First-principles data

When Li2LaGa (Fm-3m) is calculated with MACE-MPA-0 (machine-learned potential), the shear modulus (Hill average) is 27.40 GPa, the Young's modulus (Hill average) is 69.98 GPa, the elastic constant C11 is 88.62 GPa, the elastic constant C12 is 34.07 GPa, the elastic constant C44 is 27.49 GPa and the Poisson's ratio (Hill average) is 0.277.
We ran SevenNet-l3i5 (machine-learned potential) on O8V3W (P2/m, monoclinic) (remark: doubtful: it relaxed to a cell whose proportions differ from the given one's by over 8%) and found that its shear modulus (Hill average) is 69.92 GPa and its Young's modulus (Hill average) is 186.5 GPa.
We ran SevenNet-l3i5 (machine-learned potential) on rock-salt VN (Fm-3m) and found that its shear modulus (Hill average) is 40.35 GPa, its Young's modulus (Hill average) is 116.2 GPa, its elastic constant C11 is 544.7 GPa, its elastic constant C12 is 216.5 GPa, its elastic constant C44 is 6.77 GPa and its Poisson's ratio (Hill average) is 0.441. When VN (Fm-3m) is measured, the shear modulus is 159 GPa (isotropic average) and the Young's modulus is 380 GPa (cubic, 298 K). When VN (Fm-3m) is measured, the C11 is 533 GPa (film, line-focus acoustic microscopy), the C12 is 135 GPa (film, line-focus acoustic microscopy) and the Poisson's ratio is 0.256 (film, VRH average of measured elastic constants). When VN (cubic, Fm-3m) is measured, the C44 is 132 GPa (epitaxial single-crystal film on MgO(001), 2.6 um thick, SAW velocity directional variation).
When CrN2Ta (Pmm2, orthorhombic) is calculated with PET-OMat-S (machine-learned potential), the shear modulus (Hill average) is 183.7 GPa, the Young's modulus (Hill average) is 452.8 GPa, the Poisson's ratio (Hill average) is 0.233, the longitudinal speed of sound in a polycrystal is 6.829 km/s, the transverse speed of sound in a polycrystal is 4.031 km/s and the elastic Debye temperature is 626.0 K.
When C3InTl3 (P-6m2, hexagonal) is calculated with PET-MAD-S 1.6 (machine-learned potential), the shear modulus (Hill average) is 27.32 GPa, the Young's modulus (Hill average) is 72.33 GPa, the elastic constant C11 is 133.0 GPa, the elastic constant C12 is 55.56 GPa, the elastic constant C13 is 31.86 GPa and the elastic constant C33 is 116.2 GPa.
We ran PET-OMAD-S (machine-learned potential) on fcc Rh and found that its shear modulus (Hill average) is 177.8 GPa, its Young's modulus (Hill average) is 438.9 GPa, its elastic constant C11 is 472.7 GPa, its elastic constant C12 is 176.0 GPa, its elastic constant C44 is 200.7 GPa and its Poisson's ratio (Hill average) is 0.234. Experiment gives it a shear modulus of 154.2 GPa, a Young's modulus of 380 GPa (fcc), a C11 of 412.6 GPa (single crystal, 300 K), a C12 of 194 GPa (single crystal), a C44 of 184.1 GPa (single crystal, 300 K) and a Poisson's ratio of 0.27.
We ran PET-OMat-S (machine-learned potential) on C3TaTiW (C2/m, monoclinic) and found that its shear modulus (Hill average) is 177.5 GPa, its Young's modulus (Hill average) is 445.4 GPa, its highest zone-centre vibration of the computed cell is 690.9 cm⁻¹, its energy relative to the Imm2 order is 4.587 meV/atom, its Poisson's ratio (Hill average) is 0.255 and its longitudinal speed of sound in a polycrystal is 6.794 km/s.
We ran PET-MAD-S 1.6 (machine-learned potential) on hexagonal-diamond Ge (P6_3/mmc, hexagonal) and found that its shear modulus (Hill average) is 38.03 GPa, its Young's modulus (Hill average) is 94.08 GPa, its elastic constant C11 is 114.7 GPa, its elastic constant C12 is 38.56 GPa, its elastic constant C13 is 22.81 GPa and its elastic constant C33 is 139.2 GPa. Experiment gives Ge (Fd-3m) a shear modulus of 56.4 GPa (isotropic-solid value) and a Young's modulus of 130 GPa.
We ran GGA-PBEsol on As2In3P (Imm2, orthorhombic) (remark: doubtful) and found that its shear modulus (Hill average) is 26.14 GPa, its Young's modulus (Hill average) is 68.34 GPa, its Poisson's ratio (Hill average) is 0.307, its Vickers hardness (empirical estimate) is 3.947 GPa, its longitudinal speed of sound in a polycrystal is 4.197 km/s and its transverse speed of sound in a polycrystal is 2.214 km/s.
We ran PET-MAD-S 1.6 (machine-learned potential) on In4N5Y (R-3m, rhombohedral) and found that its shear modulus (Hill average) is 99.41 GPa, its Young's modulus (Hill average) is 251.6 GPa, its elastic constant C11 is 334.1 GPa, its elastic constant C12 is 113.3 GPa, its elastic constant C13 is 92.83 GPa and its elastic constant C33 is 341.2 GPa.
When Nb3Si3W2 (P6_3/mcm, hexagonal) is calculated with MACE-MPA-0 (machine-learned potential), the shear modulus (Hill average) is 89.04 GPa, the Young's modulus (Hill average) is 236.6 GPa, the elastic constant C11 is 388.8 GPa, the elastic constant C12 is 187.4 GPa, the elastic constant C13 is 120.6 GPa and the elastic constant C33 is 436.7 GPa.
When Na3As-type Na3Sb is calculated with r²SCAN, the shear modulus (Hill average) is 13.85 GPa, the Young's modulus (Hill average) is 34.11 GPa, the elastic constant C11 is 46.10 GPa, the elastic constant C12 is 15.50 GPa and the elastic constant C13 is 4.24 GPa.
We ran PET-OMAD-S (machine-learned potential) on cubic AlSb and found that its shear modulus (Hill average) is 29.41 GPa, its Young's modulus (Hill average) is 73.14 GPa, its elastic constant C11 is 74.46 GPa, its elastic constant C12 is 34.09 GPa, its elastic constant C44 is 37.84 GPa and its Poisson's ratio (Hill average) is 0.244. When it is measured, the shear modulus is 32.5 GPa (isotropic average), the Young's modulus is 83 GPa (polycrystal, 298 K), the C11 is 87.7 GPa, the C12 is 44.2 GPa (single crystal, 298 K, adiabatic), the C44 is 41.6 GPa (cubic ZnS structure) and the Poisson's ratio is 0.268 (isotropic average of measured elastic constants).
We ran PET-OMat-S (machine-learned potential) on MoRu3Si3Zr2 (Amm2, orthorhombic) and found that its shear modulus (Hill average) is 90.68 GPa, its Young's modulus (Hill average) is 236.3 GPa, its Poisson's ratio (Hill average) is 0.303, its longitudinal speed of sound in a polycrystal is 6.335 km/s, its transverse speed of sound in a polycrystal is 3.369 km/s and its elastic Debye temperature is 450.7 K.
We ran r²SCAN on HfMgO3 (R3m, rhombohedral) and found that its shear modulus (Hill average) is 24.11 GPa, its Young's modulus (Hill average) is 68.22 GPa, its elastic constant C11 is 237.0 GPa, its elastic constant C12 is 119.7 GPa and its elastic constant C13 is 75.14 GPa.
When CsF2Rb (P4/mmm, tetragonal) is calculated with PET-MAD-S 1.6 (machine-learned potential), the shear modulus (Hill average) is 12.48 GPa, the Young's modulus (Hill average) is 32.31 GPa, the elastic constant C11 is 42.80 GPa, the elastic constant C12 is 24.70 GPa, the elastic constant C13 is 11.57 GPa and the elastic constant C33 is 54.42 GPa.
We ran r²SCAN on CdS (F-43m) (on the lattice of CdSe) and found that its shear modulus (Hill average) is 19.33 GPa, its Young's modulus (Hill average) is 48.51 GPa, its elastic constant C11 is 49.23 GPa, its elastic constant C12 is 24.77 GPa and its elastic constant C44 is 26.29 GPa. In the lab, unstrained CdS (hexagonal, P63mc) shows a shear modulus of 15 GPa (293 K, polycrystal average from single-crystal data) and a Young's modulus of 42 GPa (293 K, polycrystal average from single-crystal data).
When BP (P-6m2, hexagonal) is calculated with rev-vdW-DF2, the shear modulus (Hill average) is 47.13 GPa, the Young's modulus (Hill average) is 115.8 GPa, the elastic constant C11 is 405.8 GPa, the elastic constant C12 is 109.8 GPa and the elastic constant C13 is -1.19 GPa. As measured, BP (F-43m) has a shear modulus of 136 GPa and a Young's modulus of 324 GPa.
When SnGe4Si (P3m1) is calculated with GGA-PBE, the shear modulus (Hill average) is 37.86 GPa, the Young's modulus (Hill average) is 93.08 GPa, the elastic constant C11 is 110.0 GPa, the elastic constant C12 is 33.11 GPa, the elastic constant C13 is 26.56 GPa and the elastic constant C33 is 123.8 GPa.
When BiLuO3 (P3m1, trigonal) is calculated with MACE-MPA-0 (machine-learned potential), the shear modulus (Hill average) is 21.16 GPa, the Young's modulus (Hill average) is 60.52 GPa, the elastic constant C11 is 198.0 GPa, the elastic constant C12 is 151.9 GPa, the elastic constant C13 is 106.7 GPa and the elastic constant C33 is 180.5 GPa.
We ran r²SCAN on Al2AsBi (P3m1, trigonal) and found that its shear modulus (Hill average) is 31.54 GPa, its Young's modulus (Hill average) is 79.58 GPa, its elastic constant C11 is 101.0 GPa, its elastic constant C12 is 38.61 GPa, its elastic constant C13 is 24.59 GPa and its elastic constant C33 is 123.1 GPa.
When GeSi3 (R3m) is calculated with GGA-PBE, the shear modulus (Hill average) is 59.69 GPa, the Young's modulus (Hill average) is 144.0 GPa, the elastic constant C11 is 168.8 GPa, the elastic constant C12 is 42.84 GPa and the elastic constant C13 is 33.80 GPa.
When Pt4SiGe3 (I4mm) is calculated with MACE-MPA-0 (machine-learned potential), the shear modulus (Hill average) is 42.00 GPa, the Young's modulus (Hill average) is 115.8 GPa, the elastic constant C11 is 226.0 GPa, the elastic constant C12 is 116.2 GPa, the elastic constant C13 is 110.2 GPa and the elastic constant C33 is 321.7 GPa.
When FeZnSn8 (C222) is calculated with PET-OMat-S (machine-learned potential), the shear modulus (Hill average) is 19.83 GPa and the Young's modulus (Hill average) is 52.52 GPa.